Calculated properties

triclinic rubidium hexafluoroantimonate (P1) / DFT-PBE / enthalpy of formation -2.50 eV/atom
orthorhombic ScOs2Si2 (Pbcm) / DFT-r2SCAN / enthalpy of formation -0.69 eV/atom
cuprostibite (dicopper antimonide) / DFT-r2SCAN / enthalpy of formation 0.03 eV/atom; vs expt.: formation enthalpy = -12 kJ/mol, or -0.04 eV/atom (thermochemical compilation)
orthorhombic AgCuB2S4 (P222_1) / HSEsol / enthalpy of formation -0.41 eV/atom
monoclinic CoMnPN3 (Cc) / r2SCAN+rVV10 / enthalpy of formation -0.50 eV/atom
tetragonal LaRhSiH (P4/nmm) / DFT-r2SCAN / enthalpy of formation -1.00 eV/atom
trigonal TlTa(BO3)2 (P-3) / DFT-r2SCAN / enthalpy of formation -2.48 eV/atom
CsNb2Cl5 (I4mm) / r2SCAN+rVV10 / enthalpy of formation -1.18 eV/atom
triclinic La3AsO6 (P1) / DFT-r2SCAN / enthalpy of formation -3.10 eV/atom
monoclinic GdAuS2 (C2/m) / DFT-r2SCAN / enthalpy of formation -1.46 eV/atom
VOF2 (Pna21) / r2SCAN+U / enthalpy of formation -2.85 eV/atom
RbGd2CuS4 (Cmcm) / DFT-PBE / enthalpy of formation -1.68 eV/atom